SeOCl₂ in P2₁/m, No. 11, at a pressure of 2 GPa by rev-vdW-DF2 -> atomic volume 21 Å^3/atom
W₂B (ditungsten boride) in I4/mcm, No. 140, at a pressure of 6 GPa by DFT-PBEsol -> atomic volume 12 Å^3/atom [measured: W2B (I4/mcm) at ambient pressure: volume 12.26 Å³/atom (diffraction)]
In₃Al₄AsBi₆ in R3m, No. 160 by DFT-PBEsol -> atomic volume 33 Å^3/atom
TiAu₅As in P4/mmm, No. 123 by DFT-r2SCAN -> atomic volume 19 Å^3/atom
Zr₈CoNiGa₂ in P422, No. 89 by DFT-PBEsol -> atomic volume 19 Å^3/atom
Ge₄SSe₃ in P4/mmm, No. 123 by DFT-PBEsol -> atomic volume 21 Å^3/atom
WCrO₆ in P4/nmm, No. 129 by DFT-PBEsol -> atomic volume 14 Å^3/atom
Zn2Hg2S3Te in Pmmm by DFT-PBEsol -> atomic volume 20 Å^3/atom
FeTi₂Ga₂ in P4/mbm, No. 127 by PET-OMat-S (machine-learned potential) -> atomic volume 15 Å^3/atom
CdZnTe₂ in P4/mmm, No. 123 by DFT-r2SCAN -> atomic volume 26 Å^3/atom
Hg₂Cd₂S₂TeSe in Cm, No. 8, R3m configuration by DFT-r2SCAN -> atomic volume 29 Å^3/atom
Y4C3 in I-43d, at 3 GPa by DFT-PBEsol -> atomic volume 16 Å^3/atom